Simulation summary

When Pd5B (space group I4/mmm, no. 139) (uniaxial [110] strain of -2.4%) is calculated with DFT-PBE, the density of states within about 0.2 eV of the Fermi level is 0.755 states/eV per atom, the energy relative to the unstrained cell is 4.673 meV/atom and the uniaxial stress, positive in tension is -4.121 GPa. When ordered ZnSe0.5Te0.5 (space group Pmmm, no. 47) is calculated with DFT-r2SCAN, the calculated band gap is 0.00 eV. In the lab, ZnSe0.5Te0.5 (alloy, F-43m) shows a band gap of 2.12 eV. We ran DFT-PBEsol on fcc nickel and found that its volume is 10.4 Å³/atom. As measured, it has a volume of 10.94 Å³/atom (diffraction). We ran DFT-PBEsol on RbNaCO3 (space group P3m1) (-1% uniaxial strain along [0001]) and found that its mean transverse strain is 0.169 %. When ordered W0.5Mo0.5 (space group R3, no. 146) (under biaxial strain of -2.4% in the (10-10) plane) is calculated with EAM (force field), the energy relative to the unstrained cell is 26.75 meV/atom and the mean in-plane stress, positive in tension is -10.84 GPa. When chalcopyrite copper indium diselenide (space group I-42d, no. 122) (under biaxial strain of +3% in the (001) plane, other dimensions fixed) is calculated with SevenNet-l3i5 (machine-learned potential), the energy relative to the unstrained cell is 15.45 meV/atom and the mean in-plane stress, positive in tension is 3.031 GPa. When SrAl2SnO6 (space group R32, no. 155) is calculated with LAK (remark: doubtful: it includes the strain energy of another functional's geometry), the energy of formation is -2.72 eV/atom. When ScGa3O6 (space group Cm, no. 8) is calculated with DFT-PBEsol (remark: doubtful), the hole mass (harmonic mean over directions) is 1.035 m_e. When ordered Si2.5Ge0.5N4 (space group Cc, no. 9) (under biaxial strain of +1% in the (001) plane) is calculated with DFT-r2SCAN, the longest distance from N to its first shell of neighbours is 1.851 Å and the strain normal to the (001) plane is -0.535 %. When Al2TaNbO8 (space group Cm) is calculated with r²SCAN+D3(BJ)-ATM, the calculated smallest direct gap is 4.374 eV. We ran PBE0@PBE on ordered KTa0.5Nb0.5O3 (space group P4mm, no. 99) and found that its calculated smallest direct gap is 4.951 eV. When ordered Ga0.4Al0.6As (space group R3m, no. 160) is calculated with PET-OMAD-S (machine-learned potential), the shear modulus (Hill average) is 36.68 GPa, the Young's modulus (Hill average) is 92.79 GPa, the elastic constant C11 is 122.4 GPa, the elastic constant C12 is 41.67 GPa, the elastic constant C13 is 33.34 GPa and the elastic constant C33 is 130.3 GPa. When Sr2NiCoO6 (space group P4/mmm, no. 123) (under biaxial strain of -3.6% in the (100) plane, other dimensions fixed) is calculated with DFT-PBE, the net moment is 0.37 μB/atom. When ordered Sn0.25Ge0.75 (space group P3m1, no. 156) ([1-100], [11-20] shear strain component = +4.5%) is calculated with GFN1-xTB (tight binding), the energy relative to the unstrained cell is 3.560 meV/atom and the shear stress is 0.984 GPa. We ran r²SCAN+rVV10 on a sheet of Zr3SSe3Te2 and found that its ionization energy is 5.25 eV. We ran PET-OMat-S (machine-learned potential) on Y2Zn17 (space group R-3m, no. 166) (uniaxial [0001] strain of -1.2%) and found that its energy relative to the unstrained cell is 0.952 meV/atom and its uniaxial stress, positive in tension is -1.595 GPa.